Simulation summary

TM gives YZn3 [Pm-3m] a V/N of 18.6 Å³ per atom. Measurements on YZn3 (Pnma) find a volume of 18.62 Å³/atom (diffraction).
HSE06 predicts that Ta2V2CN [P-3m1] has a V/N of 12.1 Å³ per atom.
PBEsol predicts that Ba2Ga3Sn [Pmm2] has a V/N of 29.3 Å³ per atom.
r2SCAN predicts that Hg5Sn3Se8 [R-3m] has a V/N of 24.6 Å³ per atom.
TPSS predicts that BaCoRhGe2 [I-4m2] has a V/N of 19.8 Å³ per atom.
MS-B86bl gives Be4IrAl [F-43m] a V/N of 9.6 Å³ per atom.
OFR2 predicts that MgCd2WO6 [R3] (under 2.5 GPa) (remark: doubtful) has a V/N of 11.4 Å³ per atom.
TM predicts that ordered In0.25Ga0.25Al0.5P [P-42m] (uniaxial strain ε = +0.8% along [001]) has a V/N of 21.4 Å³ per atom.
revTPSS gives IrRhCu2 [P4mm] a V/N of 12.7 Å³ per atom.
HSE06 gives ordered Ba0.5Sr0.5I1.5Cl0.5 [R3m] a V/N of 42.5 Å³ per atom.
PET-OMat-S (machine-learned potential) predicts that LaS2 [Immm] has a V/N of 26.7 Å³ per atom. When LaS2 (Pnma) is measured, the volume is 22.93 Å³/atom (diffraction).
BEEF-vdW predicts that ordered Ba0.5Ca0.5ZnCd [P-3m1] has a V/N of 29.0 Å³ per atom.